* monoclinic lithium hydroselenide (LiHSe) [Cc], neutral interstitial Se ($\mathrm{Se_{i}}$), 72-atom cell: rev-vdW-DF2 theoretical width of the largest electronic gap close to E$_F$ 2.431 eV, theoretical gap between the highest occupied and lowest unoccupied levels 2.431 eV
* Ca3Sb2S4Te2 [R-3m]: DD-r²SCANH theoretical width of the largest electronic gap close to E$_F$ 1.717 eV, theoretical gap between the highest occupied and lowest unoccupied levels 1.717 eV
* trigonal Cd$_4$HgZnSe$_6$ [P3m1]: MN12-SX theoretical width of the largest electronic gap close to E$_F$ 1.005 eV, theoretical gap between the highest occupied and lowest unoccupied levels 1.005 eV
* cubic Sc$_2$ZnO$_4$ [Fd$\bar{3}$m], substitutional S impurity at the O site (SO), 3.12% S: DSH theoretical width of the largest electronic gap close to E$_F$ 5.173 eV, theoretical gap between the highest occupied and lowest unoccupied levels 5.173 eV
* CsCoC4O4 [I-4], Cl substituting for O, 1 in 16: HISS theoretical width of the largest electronic gap close to E$_F$ 2.954 eV, theoretical gap between the highest occupied and lowest unoccupied levels 2.954 eV, total spin magnetic moment of the cell 1 μB, largest single-site spin moment (m$_{max}$) 0.592 μB
* α-copper(II) orthovanadate [P$\bar{1}$], substitutional Sb impurity at the vanadium site ($\mathrm{Sb_{V}}$), 1 in 4: r²SCAN theoretical width of the largest electronic gap close to E$_F$ 0.830 eV; vs experimental value: undoped Cu3V2O8 (P-1): band gap = 2.18 eV (powder, diffuse reflectance)
* tetragonal YIn$_6$GaN$_8$ [P$\bar{4}$2m], neutral N-site vacancy (VN) (next to 3 In and 1 Y), 32-atom cell: HSE06 (remark: doubtful) theoretical width of the largest electronic gap close to E$_F$ 1.287 eV, total spin magnetic moment of the cell 0.250 μB, largest single-site spin moment (m$_{max}$) 0.037 μB
* triclinic La$_3$NiInSbS$_6$ [P1], middle pair: r²SCAN (remark: not the ground state) theoretical width of the largest electronic gap close to E$_F$ 0.448 eV, theoretical gap between the highest occupied and lowest unoccupied levels 0.448 eV
* trigonal HfSn$_3$S$_4$Se$_4$ [P3m1], neutral S-site vacancy (VS) (site 1 of 4), 36-atom cell: r²SCAN+D3(BJ) (remark: doubtful: the moment doesn't fit the electron count, so bands are partly filled on this k-mesh) theoretical width of the largest electronic gap close to E$_F$ 0.452 eV, theoretical gap between the highest occupied and lowest unoccupied levels 0.000 eV
* K2AuBi [Cmcm], Zn substituting for Au, 12.5% Zn: HSE06 theoretical width of the largest electronic gap close to E$_F$ 1.064 eV, theoretical gap between the highest occupied and lowest unoccupied levels 0.000 eV
* monoclinic Sn$_3$GeSe$_4$ [Pm], substitutional Bi impurity at the Se site (BiSe) (site 1 of 4), 1 in 16: rVV10 theoretical width of the largest electronic gap close to E$_F$ 0.279 eV, theoretical gap between the highest occupied and lowest unoccupied levels 0.000 eV
* MgHgSe2 [Pna21], Au substituting for Mg, 1 in 8: AM05 theoretical width of the largest electronic gap close to E$_F$ 0.430 eV, theoretical gap between the highest occupied and lowest unoccupied levels 0.000 eV
* CdIn2O4 [I41/amd], Na substituting for Cd, 1 in 4: PBEsol theoretical width of the largest electronic gap close to E$_F$ 1.228 eV, theoretical gap between the highest occupied and lowest unoccupied levels 0.000 eV
* orthorhombic Rb$_2$PdF$_2$Cl$_2$ [Cmmm], neutral interstitial Cl ($\mathrm{Cl_{i}}$), 28-atom cell: HSE06 (remark: doubtful) theoretical width of the largest electronic gap close to E$_F$ 1.348 eV
* monoclinic Ga$_4$AlP$_3$As$_2$ [Cm]: HSE06 theoretical width of the largest electronic gap close to E$_F$ 2.116 eV, theoretical gap between the highest occupied and lowest unoccupied levels 2.116 eV
* Al2SiO5 [Pnnm], H substituting for O (site 4 of 4), 1 in 20: RS-DDH (remark: doubtful) theoretical width of the largest electronic gap close to E$_F$ 3.786 eV; vs experimental value: undoped Al2SiO5 (andalusite, Pnnm): band gap = 9.2 eV (300 K, normal-incidence specular reflectance)
* yttrium(III) bromide (YBr$_3$), neutral Y-site vacancy (VY) in a sheet, 32-atom cell: HSE06 theoretical width of the largest electronic gap close to E$_F$ 2.827 eV, theoretical gap between the highest occupied and lowest unoccupied levels 2.196 eV, total spin magnetic moment of the cell 3 μB, largest single-site spin moment (m$_{max}$) 0.379 μB
* orthorhombic InGa$_3$N$_4$ [Pmm2]: DD-RSH-CAM theoretical width of the largest electronic gap close to E$_F$ 2.347 eV, theoretical gap between the highest occupied and lowest unoccupied levels 2.347 eV; vs experimental value: In0.25Ga0.75N (alloy, wurtzite, P63mc): band gap = 2.71 eV (film, spectroscopic ellipsometry)
* orthorhombic Cu$_2$HgSiSe$_4$ [Pmn2$_1$], substitutional Co impurity at the Cu site (CoCu), 1 in 8: HSE06 (remark: doubtful) theoretical width of the largest electronic gap close to E$_F$ 0.636 eV
* trigonal Ba$_2$Bi$_2$Se$_5$ [P$\bar{3}$m1]: HSE06+D3(BJ) theoretical width of the largest electronic gap close to E$_F$ 1.097 eV, theoretical gap between the highest occupied and lowest unoccupied levels 1.097 eV
* trigonal vanadium trichloride (VCl$_3$) [P$\bar{3}$1m], neutral vanadium-site vacancy ($\mathrm{v_{V}}$), 24-atom cell: r²SCAN+D3(BJ) theoretical width of the largest electronic gap close to E$_F$ 0.810 eV; vs experimental value: VCl3 (R-3): band gap = 2.08 eV (film, 1 layer, 4.3 K, scanning tunnelling spectroscopy)
* rhombohedral In$_7$P$_4$As$_3$ [R3m], substitutional Ru impurity at the In site (RuIn) (site 1 of 7), 1 in 21: HSE06 (remark: doubtful) theoretical width of the largest electronic gap close to E$_F$ 0.309 eV, total spin magnetic moment of the cell 1 μB, largest single-site spin moment (m$_{max}$) 0.582 μB
* rhombohedral Rb$_3$PoH [R$\bar{3}$m], neutral interstitial O atom ($\mathrm{O_{i}}$), 35-atom cell: vdW-DF2 theoretical width of the largest electronic gap close to E$_F$ 1.329 eV, theoretical gap between the highest occupied and lowest unoccupied levels 1.329 eV
* cubic CsB$_3$H$_3$ [Fm$\bar{3}$m], neutral H-site vacancy (VH), 28-atom cell: r²SCAN+D3(BJ) theoretical width of the largest electronic gap close to E$_F$ 1.950 eV, theoretical gap between the highest occupied and lowest unoccupied levels 1.950 eV